crystal & space group & system & experiment & functional & remark & highest zone-center phonon frequency [cm-1] \\
\hline
MgSc$_2$InN & P4/mmm, No. 123 & - & - & HSE06 & without LO-TO splitting & 480 \\
molybdenum triboride (MoB$_3$) & C2/m, No. 12 & - & - & PET-OMat-S (machine-learned potential) & without LO-TO splitting & 819 \\
Ta$_3$W$_2$ & R$\bar{3}$m, No. 166 & - & - & PET-OMat-S (machine-learned potential) & without LO-TO splitting & 175 \\
K2HfTeO6 & Fm-3m & +2.4% uniaxial strain along [001], other dimensions held & - & r2SCAN & without LO-TO splitting & 821 \\
Ti$_2$Ni & I4/mmm, No. 139 & (001)-plane biaxial strain: +2.4%, cell clamped out of plane & - & LDA & without LO-TO splitting & 313 \\
strontium scandate (SrSc$_2$O$_4$) & P2$_1$/m, No. 11 & - & - & SevenNet-0 (machine-learned potential) & without LO-TO splitting & 557 \\
Zr4Au3In & P4/mmm & - & - & PBEsol & without LO-TO splitting & 212 \\
Heusler HfPd$_2$Sn & - & under biaxial strain of -0.8% in the (001) plane & - & SevenNet-l3i5 (machine-learned potential) & without LO-TO splitting & 148 \\
Co$_2$Fe$_3$ & C2/m, No. 12 & - & - & MACE-MPA-0 (machine-learned potential) & without LO-TO splitting & 279 \\
silicon mononitride (SiN) & Pnnm, No. 58 & - & - & r2SCAN & without LO-TO splitting & 1013 \\
magnesium titanate (MgTiO$_3$) & Cmc2$_1$, No. 36 & - & MgTiO3 (R-3): highest zone-centre phonon = 714 cm⁻¹ (powder, 293 K, Raman spectroscopy) & r2SCAN & without LO-TO splitting & 755 \\
BaAs & P$\bar{6}$m2, No. 187 & at the lattice parameters of BaSb & - & PBEsol & without LO-TO splitting & 173 \\
Mo$_2$Si & I4/mcm, No. 140 & - & - & optPBE-vdW & without LO-TO splitting & 451 \\
Hf4N & Cmmm & - & - & PBEsol & without LO-TO splitting & 544 \\
yttrium borate (YBO$_3$) & Pnma, No. 62 & - & - & PBEsol & doubtful: it relaxed to a cell whose proportions differ from the given one's by over 8%; without LO-TO splitting & 1562 \\
Sn3S4Te2 & P3m1 & - & - & r2SCAN+rVV10 & without LO-TO splitting & 325 \\
BaPb$_2$V$_6$O$_{18}$ & C2, No. 5 & shear strain of +4.5% between the [001] and [010] directions & - & PET-OMAD-S+D3(BJ) (machine-learned potential) & without LO-TO splitting & 963 \\
Ga$_3$As$_2$Sb & P6$_3$mc, No. 186 & - & - & PBEsol & without LO-TO splitting & 255 \\
Cs2OsO2Br4 & C2/m & - & - & r2SCAN & without LO-TO splitting & 954 \\
MoMnFeAl & P4mm, No. 99 & under biaxial strain of +2.4% in the (100) plane & - & PBEsol & without LO-TO splitting & 351 \\
CdBiS$_2$Br & C2/m, No. 12 & - & - & r2SCAN+D4 & without LO-TO splitting & 307 \\
GaAlSb$_2$ & Pmm2, No. 25 & - & - & PBEsol & without LO-TO splitting & 324 \\
Ca$_4$As$_2$HI & R$\bar{3}$m, No. 166 & - & - & r2SCAN & without LO-TO splitting & 695 \\
ScPd$_2$Al$_3$ & P6/mmm, No. 191 & - & - & HSE06 & without LO-TO splitting & 491 \\
tetragonal barium metaplumbate & I4/mcm, No. 140 & (100)-plane biaxial strain: +2%, cell clamped out of plane & - & MACE-MPA-0 (machine-learned potential) & without LO-TO splitting & 570 \\
Al$_2$AsSb & P$\bar{4}$m2, No. 115 & under biaxial strain of +2.4% in the (001) plane & - & r2SCAN & without LO-TO splitting & 350 \\
Sn$_3$Ge$_8$Si & P3m1, No. 156 & shear strain of +6.75% between the [11$\bar{2}$0] and [0001] directions & - & PET-MAD-S 1.6 (machine-learned potential) & without LO-TO splitting & 378 \\
HgTl$_2$Cl$_2$ & I4/mmm, No. 139 & - & - & PET-MAD-S 1.6 (machine-learned potential) & without LO-TO splitting & 141 \\
ZrGe2N4 & R3m & - & - & PBEsol & without LO-TO splitting & 854 \\
GaAl$_5$P$_3$As$_3$ & P3m1, No. 156 & - & - & PBEsol & without LO-TO splitting & 449 \\
ZnIn$_2$Cl$_4$ & C2/m, No. 12 & - & - & optPBE-vdW & without LO-TO splitting & 251 \\
Rb$_2$TeS$_2$ & Cmc2$_1$, No. 36 & under biaxial strain of +1% in the (001) plane & - & r2SCAN & without LO-TO splitting & 340 \\